At the DFT (PBEsol) level, AgI3Na2 (space group P-3m1) (-0.8% (0001) biaxial strain) (remark: without LO-TO splitting) shows an ω_max(Γ) of 183 cm^-1.
At the DFT (PBE) level, α-Si3N4 (space group P31c) (+1% biaxial strain in the (0001) plane) shows an energy difference ΔE with respect to the unstrained lattice of 3.079 meV/atom and a mean in-plane stress σ_∥ (positive = tensile) of 4.636 GPa.
According to HSE03, LaAuTi2O6 (space group P4/mmm) (on the lattice of LaAgTi2O6) has a calculated direct band gap of 2.972 eV.
At the AM05 level, MnNbP2 (space group P-3m1) (pressurized to 4.5 GPa) shows a DOS within ~0.2 eV of E_F of 0.560 states/eV per atom, an average electron speed at the Fermi level of 3.304 10⁵ m/s, a spin polarization P close to the Fermi level of -2.35 % and a max. atomic spin moment m_s of 1.600 μ_B.
According to DFT (PBE), luzonite-type In3GaAs4 (space group P-43m) has an empirical Vickers hardness estimate of 4.120 GPa, a polycrystalline longitudinal sound velocity of 4.075 km/s, an aggregate shear-wave velocity V_S of 2.275 km/s and an elastic Debye temperature θ_D of 248.0 K.
At the B3LYP level, BaTiO3 (space group Amm2) shows a calculated bandgap of 4.02 eV. Measurements on BaTiO3 (tetragonal, P4mm) find a band gap of 3.3 eV.
At the GW (G0W0@PBE) level, Al2AsP (space group R3m) (-0.5% (0001) biaxial strain) shows a calculated bandgap of 2.01 eV.
At the GLLB-SC level, a nanosheet of Sb2Se2Te (biaxially strained in plane by -3%) shows a calculated bandgap of 1.63 eV.
At the GFN1-xTB (tight binding) level, Si2GeSn (space group R3m) (+1.5% biaxial strain in the (10-10) plane) shows a volume per atom of 25.0 A^3/atom.
At the DFT (PBEsol) level, WMoCo6 (space group P-6m2) shows a DOS within ~0.2 eV of E_F of 1.034 states/eV per atom, a spin polarization P close to the Fermi level of 1.03 % and a max. atomic spin moment m_s of 0.105 μ_B.
At the PET-OMat-S (machine-learned potential) level, lutetium monoselenide (LuSe) (space group Fm-3m) (in the LuS lattice) (remark: without LO-TO splitting) shows an ω_max(Γ) of 235 cm^-1.
According to DFT (PBE), Na2Pt (space group P6_3/mmc) has a volume per atom of 21.6 A^3/atom.
At the SevenNet-l3i5 (machine-learned potential) level, B2 PtSc (space group Pm-3m) shows a volume per atom of 18.1 A^3/atom. In experiments on PtSc (Pm-3m), the volume is 17.48 Å³/atom (diffraction).
At the LDA+U level, ReMoO6 (space group Amm2) shows a volume per atom of 11.8 A^3/atom.
According to DFT (PBE), NaGaSeTe (space group P4/mmm) has a DOS within ~0.2 eV of E_F of 0.710 states/eV per atom and an average electron speed at the Fermi level of 2.862 10⁵ m/s.
According to DFT (PBEsol), Au3Zn (space group Pm-3m) has a volume per atom of 16.3 A^3/atom. As measured, Au3Zn (Cmce) has a volume of 16.26 Å³/atom (diffraction).
According to r2SCAN meta-GGA, forsterite (magnesium orthosilicate) (uniaxial ε_[100] = +1.5%, ε_⊥ = 0) has an avg. NN distance r_NN of 1.760 Å, a shortest Mg–neighbor distance in the first coordination shell of 2.066 Å and a maximum distance from Mg to its first-shell neighbors of 2.212 Å.
According to DFT-LDA, Ag3Co3Sn2 (space group R3m) has a calculated density of 9.567 g cm⁻³, an avg. NN distance r_NN of 2.532 Å, a cell parameter a of 4.131 Å, a lattice parameter c of 26.00 Å and an avg. 1NN shell distance (Ag site) of 2.742 Å.
At the DFT-LDA level, ThCdSe3 (space group Cmcm) (remark: doubtful: it includes the strain energy of another functional's geometry) shows a formation enthalpy of -1.24 eV/atom.
At the PET-OMat-S (machine-learned potential) level, AgPtW6 (space group Pm-3) shows a G_H of 50.56 GPa, a Hill-averaged Young's modulus of 142.4 GPa, a second-order elastic constant C11 of 484.9 GPa, a second-order elastic constant C12 of 145.2 GPa and a second-order elastic constant C44 of 15.28 GPa.
At the DFT (PBE) level, CaCdFe4O8 (space group R3m) (in the CaZnFe4O8 lattice) shows a DOS within ~0.4 eV of E_F of 0.514 states/eV per atom, a spin polarization P close to the Fermi level of -23.70 % and a max. atomic spin moment m_s of 3.431 μ_B.
At the SevenNet-l3i5 (machine-learned potential) level, rutile (titanium dioxide) (-1.5% (001) biaxial strain) shows a lowest q = 0 optical phonon frequency ν_opt (minus sign if imaginary) of -135.7 cm^-1.
At the HSE06@PBE level, MoSe4W (space group Pmma) (under biaxial strain of +3% in the (100) plane, other dimensions fixed) shows a calculated bandgap of 1.19 eV. In experiments on Mo0.5W0.5Se2 (monolayer, P63/mmc), the optical gap is 1.65 eV (monolayer, 12 K, photoluminescence).
At the r2SCAN meta-GGA level, tantalum phosphide (TaP) (space group P6_3mc) shows a calculated density of 8.998 g cm⁻³, an avg. NN distance r_NN of 2.405 Å, a cell parameter a of 3.452 Å, a lattice parameter c of 7.578 Å and a ⟨d_NN⟩ (P site, 4-fold coordination) of 2.421 Å. When TaP (α) is measured, the density is 11.04 g/cm³ (X-ray).
According to DFT (PBEsol), cubic perovskite lanthanum cobaltite (pressurized to 5 GPa) has a DOS within ~0.2 eV of E_F of 0.816 states/eV per atom and a spin polarization P close to the Fermi level of -80.06 %.
At the r2SCAN meta-GGA level, EuMg2Sb2 (space group P-3m1) (in the CaMg2Sb2 lattice) shows a max. atomic spin moment m_s of 6.568 μ_B.
According to HSE06 hybrid DFT, rock-salt RbCl (space group Fm-3m) (+3% biaxial strain in the (001) plane) has a calculated direct band gap of 6.070 eV. Measurements on unstrained RbCl (rocksalt, Fm-3m) find a band gap of 8.2 eV (80 K, direct, Γ15(3/2)-Γ1 interband threshold, optical absorption).
At the DFT (PBE) level, Ag2Cu8TaY (space group R3m) (+1% (0001) biaxial strain) shows a volume per atom of 14.7 A^3/atom.
At the DFT (PBE) level, AgNi4Zn5 (space group P4/mmm) (uniaxial ε_[110] = +1.5%, ε_⊥ = 0) shows a DOS within ~0.2 eV of E_F of 0.358 states/eV per atom, an energy difference ΔE with respect to the unstrained lattice of 1.514 meV/atom and a uniaxial stress (tension positive) of 2.748 GPa.
According to WC, Ge4Ni2PdPt (space group Pm) (under biaxial strain of +2% in the (001) plane, other dimensions fixed) (remark: doubtful: the average over energy may be far from the value at the Fermi level itself, and can even change the other way) has a DOS within ~0.2 eV of E_F of 0.315 states/eV per atom.
At the AM05 level, GeNi2Pd2Si3 (space group Pm) shows a volume per atom of 13.5 A^3/atom.
According to DFT (PBE), AgCd2FeTe4 (space group Cm) has a magnetic moment of 0.51 μ_B/atom.